PBE+D3(BJ) gives Sn2InAuLi4 (R-3m) a volume of 17.2 Å³/atom.

PBE+D3(BJ) gives demicheleite-(Cl) (bismuth thiochloride) (+0.5% biaxial strain in the (001) plane) a volume of 25.3 Å³/atom. In experiments on unstrained BiSCl (Pnma), the volume is 25.33 Å³/atom (diffraction).

PET-OMat-S (machine-learned potential) predicts that Ga3PAs2 (Imm2) has a volume of 22.8 Å³/atom.

DFT-PBEsol predicts that gold (Au) (I4/mmm) has a volume of 17.4 Å³/atom. Experiment gives Au (Fm-3m) a volume of 16.96 Å³/atom (diffraction).

DFT-PBE gives manganous oxide (MnO) (R-3m) a volume of 10.9 Å³/atom. In experiments on MnO (Fm-3m), the volume is 10.98 Å³/atom (diffraction).

PET-OMAD-S (machine-learned potential) predicts that elemental tin (Sn) (P4_32_12) has a volume of 29.5 Å³/atom. When Sn (I41/amd) is measured, the volume is 27.05 Å³/atom (diffraction).

DFT-r2SCAN predicts that CdMg3S2Se2 (P3m1) (at 8 GPa) has a volume of 22.3 Å³/atom.

DFT-PBE gives CuPt-ordered GaP0.5As0.5 a volume of 22.6 Å³/atom.

PET-OMAD-S (machine-learned potential) predicts that Cu4TlSe3 (P4/mmm) (-2% uniaxial strain along [001]) has a volume of 18.5 Å³/atom.

EAM (force field) predicts that Cu3MoTi2 (P3m1) (remark: doubtful: it relaxed to a cell whose proportions differ from the given one's by over 8%) has a volume of 15.2 Å³/atom.

PET-OMAD-S (machine-learned potential) gives BiIn2Al2As2Sb (Pmm2) a volume of 29.1 Å³/atom.

DFT-PBE predicts that AlGa2NSb2 (I-4m2) (+1% biaxial strain in the (110) plane) has a volume of 23.1 Å³/atom.

PET-OMAD-S (machine-learned potential) predicts that Cu4In3AlO8 (P2/m) (+1% uniaxial strain along [001]) has a volume of 12.7 Å³/atom.

DFT-PBEsol gives Zr2MgO5 (Cmcm) a volume of 13.4 Å³/atom.

GFN1-xTB (tight binding) gives zirconium(IV) selenide (ZrSe2) (P-3m1) (remark: doubtful: it relaxed to a cell whose proportions differ from the given one's by over 8%) a volume of 24.5 Å³/atom.

PET-MAD-S 1.6+D3(BJ) (machine-learned potential) gives trigonal Se (P3221) (+1.6% biaxial strain in the (0001) plane) (remark: doubtful: it relaxed to a cell whose proportions differ from the given one's by over 8%) a volume of 28.3 Å³/atom. As measured, unstrained Se (P3121) has a volume of 27.26 Å³/atom (diffraction).